First-principles data

C$_{30}$H$_{18}$ (space group P2$_1$/c, no. 14), under 2 GPa by rVV10 -> atomic volume 8.3 Å^3/atom [measured: C30H18 (P21/c) at ambient pressure: volume = 9.30 Å³/atom (100 K, diffraction)]
Ti5Mo (space group P-3m1) by DFT-LDA -> atomic volume 15.5 Å^3/atom
LaIrPdSb$_2$ (space group P4/nmm, no. 129), uniaxial [001] strain of -4.5% by PET-OMAD-S (machine-learned potential) -> atomic volume 21.9 Å^3/atom
La3Ni2S6 (space group I4/mmm), -2.4% biaxial strain in the (001) plane by GGA-PBEsol -> atomic volume 20.3 Å^3/atom
SrB$_2$MnO$_6$ (space group R-3, no. 148), parallel magnetic moments by HSE -> maximum atom-resolved spin moment 2.962 μB
SiBr$_4$ (space group I-43m, no. 217), under 1 GPa by DFT-LDA -> directionally averaged hole effective mass (harmonic mean) 1.345 mₑ
Ta$_3$O$_8$ (space group Pmma, no. 51), uniaxial [010] strain of +1.5% by HSEsol -> atomic volume 13.3 Å^3/atom [measured: unstrained Ta3O8 (Pmma): volume = 13.02 Å³/atom (diffraction)]
FeCdGe2As4 (space group I-4) by EV93 -> magnetic moment 0.47 μ_B/atom